Crystal  Symmetry  Functional  Energy of formation [eV/atom]  expt.
PbRh  P6/mmm  DFT-PBE  -0.07  formation enthalpy -33 kJ/mol (high-temperature direct synthesis calorimetry)
FeSi-type GaPd  -  r²SCAN+D4  -0.68  formation enthalpy -143 kJ/mol (give or take 0.024, by high-temperature direct synthesis calorimetry)
CeRhAs  Pnma  r²SCAN+D4  -1.25  -
AsCr  Pnma  B3LYP  -0.35  -